{"formula": "celestite (O₄SSr)", "xc": "B3LYP", "computed bandgap [eV]": 8.13}
{"formula": "Mn5Si3O12", "sg": "Ia-3d", "xc": "r2SCAN+D3", "remark": "D3 may have made this false", "polycrystalline shear modulus G [GPa]": 47.3, "effective isotropic Young modulus Y [GPa]": 129, "polycrystalline Poisson's ratio ν": 0.366}
{"formula": "Na3AlF6", "sg": "P21/c", "xc": "optB86b-vdW", "formation energy [eV atom⁻¹]": -3.27, "experiment": "formation enthalpy -3318 kJ/mol (cryolite, 298 K)"}
{"formula": "EuP₂Zn₂", "sg": "P3̄m1", "xc": "LAK", "lattice constant a [Å]": 4.112, "lattice constant c [Å]": 7.003, "experiment": "a = 4.085, c = 7.002 Å (trigonal anti-La2O3 (CaAl2Si2) type, single crystal, 213 K, single-crystal X-ray diffraction)"}